{"formula": "InAlPAs", "sg": "R3m", "case": "at 2 GPa", "xc": "optB86b-vdW", "volume [A^3/atom]": 24}
{"formula": "Ba4AsSe2F", "sg": "P2/m", "xc": "PET-MAD-S 1.6+D3(BJ) (machine-learned potential)", "volume [A^3/atom]": 34}
{"formula": "MoPd4", "sg": "R-3m", "case": "-0.75% biaxial strain in the (0001) plane", "xc": "MEAM (force field)", "volume [A^3/atom]": 15}
{"formula": "FeMn3B2", "sg": "Fmm2", "xc": "HSE06 hybrid DFT", "volume [A^3/atom]": 8}
{"formula": "Ru2IrSi3", "sg": "P4/mmm", "xc": "DFT (PBEsol)", "volume [A^3/atom]": 13}
{"formula": "3R-AgGaO2", "case": "at 5 GPa", "xc": "DFT (PBEsol)", "volume [A^3/atom]": 12, "experiment": "AgGaO2 (Pna21) at ambient pressure: volume 13.59 Å³/atom (293 K, diffraction)"}
{"formula": "ZrNi5", "sg": "Cmmm", "case": "+1.6% uniaxial strain along [010]", "xc": "OFR2", "volume [A^3/atom]": 12}
{"formula": "Al2Ga2AsSb3", "sg": "Pmm2", "xc": "optB88-vdW", "volume [A^3/atom]": 28}
{"formula": "Co2P2SeS", "sg": "P21", "xc": "HSE06 hybrid DFT", "volume [A^3/atom]": 14}
{"formula": "MgNiIn", "sg": "I4mm", "xc": "r2SCAN meta-GGA", "volume [A^3/atom]": 17}
{"formula": "Pt3SSe5", "sg": "P3m1", "xc": "optPBE-vdW", "volume [A^3/atom]": 22}
{"formula": "Ag2HgGeS4", "sg": "I-42m", "xc": "PBEsol+D3(BJ)", "volume [A^3/atom]": 22}